## iron(III) telluride (P$\bar{3}$1c, No. 163)
DFT-LDA results
magnetic moment per atom: 0.37 μ_B/atom

## GeSi$_2$O$_6$ (C2, No. 5), +3% uniaxial strain along [100], other dimensions held
GGA-PBE results
mean nearest-neighbor separation: 1.646 Å
minimum first-shell distance around Ge: 1.757 Å
distance from germanium to the furthest atom in its first coordination sphere: 1.758 Å

## ordered BiTe$_{0.5}$Se$_{0.5}$ (P3m1, No. 156)
PBE+D3 results
remark: doubtful: it includes the strain energy of another functional's geometry
formation energy from the elements: -0.27 eV/atom

## ordered Sn$_{0.25}$Ge$_{0.75}$S$_{0.25}$Se$_{0.75}$ (Pmm2, No. 25), +1.5% uniaxial strain along [001]
GGA-PBEsol results
a-axis lattice constant: 3.904 Å
lattice parameter b: 5.635 Å
lattice parameter c: 8.186 Å
theoretical density: 5.584 g/cm³
mean nearest-neighbor separation: 2.660 Å
minimum first-shell distance around Se: 2.624 Å

## CuHfN$_2$ (P3m1, No. 156)
PET-MAD-S 1.6 (machine-learned potential) results
cell volume per atom: 11.5 Å³/atom

## TaSbO5 (I4mm)
GGA-PBE results
cell volume per atom: 19.1 Å³/atom

## cubic perovskite SrNbO$_3$ (Pm$\bar{3}$m, No. 221), +0.75% biaxial strain in the (110) plane
PET-OMat-S (machine-learned potential) results
E$_{strained}$ − E$_{unstrained}$: 1.183 meV atom⁻¹
⟨σ$_∥$⟩ (tension positive): 1.875 GPa

## AuCuSn$_8$ (C222, No. 21), +4.5% shear strain between [100] and [001]
r²SCAN results
mean nearest-neighbor separation: 2.791 Å
minimum first-shell distance around Sn: 2.758 Å
distance from tin to the furthest atom in its first coordination sphere: 3.185 Å

## CdZnSeTe (P3m1)
GGA-PBE results
cell volume per atom: 29.5 Å³/atom

## ordered Ga$_{0.5}$In$_{0.5}$P (P3m1, No. 156)
GFN1-xTB (tight binding) results
remark: without LO-TO splitting
top zone-centre optical mode: 370 1/cm
experiment: Ga0.5In0.5P (alloy, F-43m): highest zone-centre phonon 372 cm⁻¹ (infrared transmission)

## Sc3Y2N5 (C2/m)
GGA-PBEsol results
average distance from the Y site to its 6 nearest neighbors: 2.364 Å

## SiGe (P3m1)
GW (G0W0 from PBE) results
theoretical band-gap energy: 0.85 eV
experiment: Si0.5Ge0.5 (alloy, amorphous): optical gap 1.43 eV (film, hydrogenated a-Si,Ge:H, about 50 at.% Ge, magnetron sputtered, Tauc plot)

## MgPb$_3$O$_4$ (I4mm, No. 107)
rev-vdW-DF2 results
remark: doubtful
harmonic mean of the directional hole effective masses: 2.999 m_0

## Ca$_2$CdCuS$_4$ (P4/mmm, No. 123)
DFT-LDA results
cell volume per atom: 19.5 Å³/atom

## Sn$_2$SiGe$_3$ (P3m1, No. 156), +2% biaxial strain in the (0001) plane, other dimensions held
PET-MAD-S 1.6 (machine-learned potential) results
E$_{strained}$ − E$_{unstrained}$: 8.512 meV atom⁻¹
⟨σ$_∥$⟩ (tension positive): 2.485 GPa

## ScCrGa2 (P4/mmm)
GGA-PBEsol results
remark: not the ground state
formation energy from the elements: -0.23 eV/atom

## YScAlN$_3$ (Imm2, No. 44), at 4 GPa
GGA-PBE results
theoretical direct gap E$_g$,dir: 1.095 eV

## NaBiTi2O6 (P4mm)
HSEsol results
theoretical band-gap energy: 3.68 eV
experiment: NaBiTi2O6 (alloy, R3c): band gap 3.26 eV (diffuse reflectance)

## GeBiSbTe4, two-dimensional crystal
LAK results
remark: doubtful: it includes the strain energy of another functional's geometry
formation energy from the elements: -0.02 eV/atom

## In$_2$GaAs$_3$ (P3m1, No. 156), on the lattice of In2GaSb3
GGA-PBE results
theoretical band-gap energy: 0.00 eV

## Al$_2$NP (P$\bar{6}$m2, No. 187)
DFT-LDA results
lowest zone-center optical phonon frequency (negative if imaginary): -286.6 1/cm

## Mn$_2$FeNi$_3$ (Pmmm, No. 47), +4.5% shear strain between [010] and [100]
GGA-PBEsol results
theoretical band-gap energy: 0.00 eV

## MnCoB$_2$ (Pmn2$_1$, No. 31), +2.4% uniaxial strain along [001]
GGA-PBE results
density of states within about 0.2 eV of the Fermi energy: 0.507 states/eV per atom
spin polarization near the Fermi level: -49.05 %
highest spin magnetic moment among all atomic sites: 1.826 μ_B
E$_{strained}$ − E$_{unstrained}$: 4.967 meV atom⁻¹
axial stress under uniaxial loading (tensile positive): 8.229 GPa

## ordered In$_{0.5}$Ga$_{0.5}$As (P3m1, No. 156), -1% biaxial strain in the (10-10) plane
PET-OMat-S (machine-learned potential) results
cell volume per atom: 26.4 Å³/atom

## Ni$_2$Cu$_3$ (C2/m, No. 12), +0.75% biaxial strain in the (100) plane
GGA-PBEsol results
distance from nickel to the furthest atom in its first coordination sphere: 2.535 Å
ε$_{zz}$ (z normal to the (100) plane): -0.672 %

## BN (P63/mmc)
DFT-LDA results
remark: doubtful
harmonic mean of the directional hole effective masses: 0.901 m_0

## In2AlPAs2 (Imm2)
PBEsol+D3(BJ) results
harmonic mean of the directional hole effective masses: 0.125 m_0

## CsI (Fm-3m)
GGA-PBEsol results
ν$_H$: 0.308
isotropic aggregate V$_P$: 2.033 km s⁻¹
aggregate shear-wave velocity V$_S$: 1.071 km s⁻¹
θ$_D$ from elastic constants: 93.40 K
experiment: CsI (CsCl type, Pm-3m): longitudinal speed of sound 2.225 km/s (286 K, Hill average from single-crystal constants, ultrasonic pulse), transverse speed of sound 1.276 km/s (286 K, Hill average from single-crystal constants, ultrasonic pulse); CsI (Pm-3m): Poisson's ratio 0.265 (isotropic value compiled from measured elastic data), Debye temperature 102 K (from measurements near half the Debye temperature)

## ordered Cd$_{0.6}$Zn$_{0.2}$Hg$_{0.2}$Se$_{0.2}$Te$_{0.8}$ (C222, No. 21)
GGA-PBE results
remark: doubtful: the gap is so narrow that the bands may be inverted
harmonic mean of the directional hole effective masses: 0.072 m_0

## Li2TaNbO6 (R-3), -3.6% uniaxial strain along [0001]
GGA-PBEsol results
avg. transverse strain ε$_T$: 1.195 %

## Ba$_3$ZrSn$_2$O$_9$ (P$\bar{3}$m1, No. 164)
GGA-PBE results
formation energy from the elements: -2.56 eV/atom

## ZrSnSe4 (P-4m2), at 3 GPa
GGA-PBE results
density of states within about 0.2 eV of the Fermi energy: 0.197 states/eV per atom